Simulation summary

WRh [P-6m2] was studied in vdW-DF-C09, where its elastic stiffness c13 equals 200.1 GPa, its elastic stiffness c33 equals 584.2 GPa, its elastic stiffness c44 equals 142.0 GPa, its ν<sub>H</sub> equals 0.338, its isotropic aggregate V<sub>P</sub> equals 5.391 km s⁻¹ and its polycrystalline transverse sound velocity equals 2.670 km s⁻¹.
ordered Ba0.5Ca0.5TiO3 [P4/mmm] (on the lattice of BaSrTi2O6) was studied in DFT (PBEsol), where its m<sub>e</sub>* equals 0.56 m₀.
WMoN2 [P3m1] was studied in SevenNet-0 (machine-learned potential), where its elastic stiffness c44 equals 4.37 GPa.
CdGeN<sub>2</sub> [No. 14] was studied in DFT (PBE), where its formation enthalpy equals 0.1 eV per atom.
GeSiO4 [P-421m] was studied in DFT (PBE), where its volume per atom equals 9 Å³/atom.
Within DFT (PBE), LiCuCl2 [R-3m] (at 9 GPa) is found to have a hole effective mass (harmonic mean over directions) of 1.433 m₀.
Si2N2O [Imm2] was studied in MACE-MPA-0 (machine-learned potential), where its G<sub>H</sub> equals 89.05 GPa, its VRH-averaged elastic modulus E equals 229.5 GPa, its ν<sub>H</sub> equals 0.288, its isotropic aggregate V<sub>P</sub> equals 10.60 km s⁻¹, its polycrystalline transverse sound velocity equals 5.777 km s⁻¹ and its Debye temperature from elastic constants equals 827.3 K. In experiments on Si2N2O (Cmc21), the shear modulus is 92 GPa (ceramic, hot-pressed), the Young's modulus is 220 GPa (ceramic, hot-pressed) and the Poisson's ratio is 0.2 (ceramic, hot-pressed).
HfZrTi2N4 [Cm] (+1.5% uniaxial strain along [010]) was studied in DFT (PBEsol), where its a equals 10.22 Å, its unit cell dimension b equals 3.145 Å, its lattice constant c equals 5.361 Å, its D<sub>calc</sub> equals 8.243 g/cm3, its mean nearest-neighbour distance equals 2.138 Å and its distance from nitrogen to the closest atom in its first coordination shell equals 2.106 Å.
A 2D form of BiSbTe<sub>3</sub> was studied in HSE06@PBE, where its electron affinity equals 4.2 eV.
Within PET-MAD-S 1.6 (machine-learned potential), wurtzite CdTe is found to have a volume per atom of 35 Å³/atom. In experiments on CdTe (F-43m), the volume is 34.01 Å³/atom (diffraction).
rock-salt InP was studied in DFT (PBEsol), where its volume per atom equals 20 Å³/atom. Measurements on InP (F-43m) find a volume of 25.27 Å³/atom (diffraction).
ilmenite-type O<sub>3</sub>SnZn (+3% biaxial strain in the (0001) plane) was studied in PET-OMat-S (machine-learned potential), where its volume per atom equals 12 Å³/atom.
IInPSc [No. 99] was studied in LDA (VWN), where its average DOS within approximately ±0.2 eV of the Fermi level equals 0.105 states/eV per atom.
Within PBEsol+D3, Cd<sub>3</sub>S<sub>5</sub>SeZn<sub>3</sub> [No. 156] is found to have a m<sub>e</sub>* of 0.13 m₀.
A sheet of WMoS2Se2 was studied in DFT-LDA, where its electron affinity equals 4.2 eV.
Within MACE-MPA-0+D3(BJ) (machine-learned potential), LaLuO<sub>7</sub>Si<sub>2</sub> [No. 5] is found to have a formation enthalpy of -3.5 eV per atom.